Calculated properties

Within r2SCAN+U, MnFe4F15 (space group C2/c) is found to have a formation energy per atom of -2.66 eV atom⁻¹.
MgSiO₄H₂ (space group P2₁/c, #14) was studied in r2SCAN+rVV10, where its formation energy per atom equals -2.24 eV atom⁻¹.
Within DFT-r2SCAN, FeS (space group P6₃mc, #186) is found to have a maximum magnetic moment on an individual atom of 3.27 μ_B and a μ_0M_s of 0.00 T. Experimentally, FeS (hexagonal) has an ordered moment of 4 μB (for Fe, neutron diffraction).
LiSrAs (space group P63/mmc) was studied in r2SCAN+rVV10, where its D_calc equals 4.00 g/cm³, its formation energy ΔE_cp relative to the most competing phases equals -68 meV/atom and its energy of cohesion equals 3.42 eV atom⁻¹.
Within DFT-r2SCAN, Sn₃Zr₅Ge (space group P6₃/mcm, #193) is found to have a calculated electronic band gap of 0.00 eV.
Pb₂In₄AuAg₂ (space group I4/mmm, #139) was studied in DFT-r2SCAN, where its formation energy per atom equals -0.09 eV atom⁻¹.
Within DFT-r2SCAN, AuLi₂Sb (space group F-43m, #216) is found to have a volume of 17.6 Å³/atom. Experiment gives AuLi2Sb (F-43m) a volume of 16.71 Å³/atom (diffraction).
Within DD-r2SCANH with spin-orbit coupling, AuCsO₂ (space group I-42d, #122) is found to have a calculated electronic band gap of 5.11 eV.
Within r2SCAN+rVV10, Ti₂CsCl₇ (space group P2₁/m, #11) is found to have a volume of 26.1 Å³/atom. In the lab, Ti2CsCl7 (P2/c) shows a volume of 26.16 Å³/atom (diffraction).
Fe₉Si₃O₁₆ (space group R3m, #160) was studied in r2SCAN+U, where its D_calc equals 4.89 g/cm³ and its formation energy ΔE_cp relative to the most competing phases equals 21 meV/atom.
VLi₃O₄ (space group I-42m, #121) was studied in DFT-HSE06, where its calculated electronic band gap equals 5.77 eV. Measurements on VLi3O4 (Pmn21) find an optical gap of 3.87 eV (single crystal, UV-visible transmission edge).
Within DFT-r2SCAN, PtLaGe (space group R32, #155) is found to have a net magnetic moment μ of 0.00 Bohr magnetons per atom.
CrNaH₄ (space group P2₁, #4) was studied in DFT-HSE06, where its calculated smallest valence-to-conduction band separation at the same k-point equals 1.99 eV.
Within DFT-PBE, KNdTe4 (space group P4/nbm) is found to have a formation energy per atom of -0.96 eV atom⁻¹.
Within DFT-r2SCAN, UGd₃N₄ (space group I4/mmm, #139) is found to have a volume of 15.1 Å³/atom.
Within r2SCAN+rVV10, KMoBr4 (space group P2/c) is found to have a formation energy per atom of -1.10 eV atom⁻¹.
Within DFT-r2SCAN, Ta₂Li₄S₇ (space group Cm, #8) is found to have a volume of 19.0 Å³/atom.
ScLiK₂Sb₂ (space group C222, #21) was studied in DFT-HSE06, where its calculated electronic band gap equals 1.64 eV.
Be₄NiFeMn₂ (space group P4/mmm, #123) was studied in DFT-r2SCAN, where its maximum magnetic moment on an individual atom equals 2.95 μ_B, its μ_0M_s equals 1.17 T, its absolute spin polarisation at the Fermi level equals 4 % and its magnetic energy difference ΔE = E_other − E_FM (lowest-energy other order) equals 74 meV per magnetic atom.
Within DFT-r2SCAN, PbPdTh (space group F-43m, #216) is found to have a calculated electronic band gap of 0.35 eV.
GaOsZr (space group P-62m, #189) was studied in DFT-PBE, where its formation energy per atom equals -0.46 eV atom⁻¹.
Within DFT-HSE06, AgCd2GaO4 (space group I-42m) is found to have a calculated smallest valence-to-conduction band separation at the same k-point of 1.26 eV, a D_calc of 6.47 g/cm³ and a formation energy ΔE_cp relative to the most competing phases of 28 meV/atom.
Within r2SCAN+U, FeCaF₆ (space group P4₂/mcm, #132) is found to have a volume of 12.1 Å³/atom.
CaNa₂Br₄ (space group Cmmm, #65) was studied in DFT-PBE, where its volume equals 32.0 Å³/atom.
GdLi₂ (space group Fd-3m, #227) was studied in DFT-PBE, where its formation energy per atom equals 0.09 eV atom⁻¹.
MnSnO2(OH)2 (space group Fdd2) was studied in r2SCAN+rVV10, where its maximum magnetic moment on an individual atom equals 4.20 μ_B, its μ_0M_s equals 0.00 T and its magnetic energy difference ΔE = E_other − E_FM (lowest-energy other order) equals -22 meV per magnetic atom.
Within r2SCAN+rVV10, TaBaO₂F₃ (space group P4/nmm, #129) is found to have a formation energy per atom of -3.68 eV atom⁻¹.
Within r2SCAN+U+rVV10, Mo₂Cs₃HBr₈ (space group Cm, #8) is found to have a net magnetic moment μ of 0.00 Bohr magnetons per atom.
Within DFT-r2SCAN, Sr2Cu3O5 (space group Immm) is found to have a D_calc of 5.99 g/cm³, a formation energy ΔE_cp relative to the most competing phases of 46 meV/atom and an energy of cohesion of 4.61 eV atom⁻¹.
Within DFT-HSE06, high-pressure orthorhombic FeP₄ is found to have a calculated smallest valence-to-conduction band separation at the same k-point of 2.18 eV. In experiments on FeP4 (monoclinic, P21/c), the band gap is 0.32 eV (300 K, thermal gap, twice the resistivity activation energy, resistivity vs temperature).
BeNiO3 (space group R3m) was studied in r2SCAN+rVV10, where its net magnetic moment μ equals 0.00 Bohr magnetons per atom.
Within r2SCAN+U+rVV10, MnO₃H₃ (space group P1, #1) is found to have a net magnetic moment μ of 0.00 Bohr magnetons per atom.